| crystal | symmetry | system | method | remark | result | lab value |
|---|---|---|---|---|---|---|
| CaOF | C2/m | - | DFT-HSE06 | - | theoretical smallest direct gap 6.277 eV | - |
| SnGe5S2Te4 | Cm | +2% uniaxial strain along [100], other dimensions held | DFT-HSE06 | - | theoretical smallest direct gap 0.707 eV; energy difference ΔE with respect to the unstrained lattice 2.308 meV per atom; uniaxial stress σ (positive in tension) 1.300 GPa | - |
| YGaF6 | Fm-3m | -2% biaxial strain in the (001) plane | DD-r2SCANH | - | theoretical smallest direct gap 13.24 eV | - |
| CsSr2SbO | P4/mmm | - | DFT-HSE06 | - | theoretical smallest direct gap 0.413 eV; hole effective mass mh* harmonically averaged over directions 0.230 m₀ | - |
| pyrargyrite (silver thioantimonite) | R3c | - | GW (G₀W₀@r2SCAN) | - | theoretical smallest direct gap 2.551 eV | - |
| AcSCl | F-43m | +1% biaxial strain in the (111) plane | BLYP+SOC | - | theoretical smallest direct gap 3.699 eV | - |
| CdZrN2 | R-3m | - | MVS | - | theoretical smallest direct gap 2.788 eV | - |
| B2NAs | P-4m2 | - | CAM-B3LYP | - | theoretical smallest direct gap 3.872 eV | - |
| Ca2GaSbO6 | C2/m | - | HLE17 | - | theoretical smallest direct gap 2.729 eV | - |
| MgGeO3 | Pmma | - | rev-vdW-DF2 | - | theoretical smallest direct gap 2.313 eV | MgGeO3 (Pbca): optical gap 5.68 eV (polycrystal, 295 K, diffuse reflectance) |
| BaMgAsBr | P4/nmm | - | DD-r2SCANH+SOC | - | theoretical smallest direct gap 2.439 eV | - |
| ordered BaS0.25Se0.75 | R-3m | on the lattice of Pb4SSe3 | DFT-HSE06 | - | theoretical smallest direct gap 2.430 eV | - |
| BaSr4N2Se2 | C2/m | on the lattice of BaSr4N2S2 | PBEsol0 | - | theoretical smallest direct gap 2.441 eV | - |
| Mg2Al2S3Te2 | P-3m1 | - | DD-RSH-CAM+SOC | - | theoretical smallest direct gap 4.048 eV | - |
| L21 TiFe2Sn | - | +3.6% shear strain between [001] and [110] | DFT-HSE06 | - | theoretical smallest direct gap 1.479 eV; energy difference ΔE with respect to the unstrained lattice 8.149 meV per atom; shearing stress (τ) 5.474 GPa | - |
| zinc metavanadate | C2 | - | B3LYP | doubtful: a label or description may not fit the structure that was computed | theoretical smallest direct gap 4.471 eV | ZnV2O6 (C2/m): smallest direct gap 2.6 eV (powder, diffuse reflectance) |
| Pb4SSe2Te | P2/m | +1.6% biaxial strain in the (001) plane | HISS+SOC | doubtful: the gap is so narrow that the bands may be crossed or inverted | theoretical smallest direct gap 0.121 eV | - |
| Sc3AsS2Se4 | Cm | - | r2SCAN+D3(BJ) | - | theoretical smallest direct gap 1.246 eV | - |
| CsGeP | P3m1 | - | DFT-HSE06 | - | theoretical smallest direct gap 0.738 eV | - |
| antimony(III) oxide | P2_1/c | -2.4% biaxial strain in the (010) plane | rVV10 | - | theoretical smallest direct gap 2.476 eV | unstrained Sb2O3 (Pccn): band gap 3.32 eV (powder, UV-Vis diffuse reflectance) |
| KRhSe2 | R3m | +3% biaxial strain in the (0001) plane | HSE12 | - | theoretical smallest direct gap 2.045 eV; energy difference ΔE with respect to the unstrained lattice 17.61 meV per atom; average in-plane stress (tensile positive) 3.995 GPa | - |
| Sr2LaTaO6 | C2/m | on the lattice of Ba2LaTaO6 | HSE12 | - | theoretical smallest direct gap 5.703 eV | - |
| RbCdP | P-6m2 | on the lattice of CsCdP | HSE03 | - | theoretical smallest direct gap 0.509 eV | - |
| TiSiC2 | P-4m2 | -1% uniaxial strain along [110] | HSEsol | - | theoretical smallest direct gap 1.527 eV | - |